Simulation summary

thiogallate-type cadmium aluminum sulfide, 4 GPa / PBEsol / mean atomic volume: 20.4 Å^3/atom [expt.: CdAl2S4 (I-4) at ambient pressure: volume = 22.82 Å³/atom (diffraction)]